Simulation summary

Compound & Space group & System & Theory & Remark & Result & lab value \\
\hline
Ca1 La1 Mg6 & #187 & - & AM05 & doubtful: it includes the strain energy of another functional's geometry & E$_{form}$ -0.05 eV per atom & - \\
Al4 As5 Sc1 & #82 & - & GFN1-xTB (tight binding) & - & volume 20.8 Å³/atom & - \\
rhombohedral barium bismuthate & #148 & - & HISS & - & volume 16.2 Å³/atom & volume 16.52 Å³/atom (diffraction) \\
half-Heusler YPdSb & F-43m & - & EV93 & - & calculated minimum direct band gap 1.080 eV & - \\
CdBe4S2Se3 & Imm2 & +3% uniaxial strain along [010] & PET-OMat-S (machine-learned potential) & - & energy difference ΔE with respect to the unstrained lattice 5.341 meV/atom; uniaxial stress (tension positive) 3.065 GPa & - \\
Cd2 Pd1 Y3 & #123 & - & r²SCAN & - & lowest optical-branch frequency at the BZ center (negative for an imaginary mode) 60.60 1/cm & - \\
Mg1 Pd3 Zr2 & #123 & - & GGA-PBEsol & without LO-TO splitting & highest optical phonon frequency at Γ 270 1/cm & - \\
Ag3 Mg2 Y1 & #123 & constrained to the Mg$_2$YPd$_3$ lattice & HSE12s & - & near-Fermi-level density of states (DOS, window half-width ≈ 0.2 eV) 0.382 states/eV per atom & - \\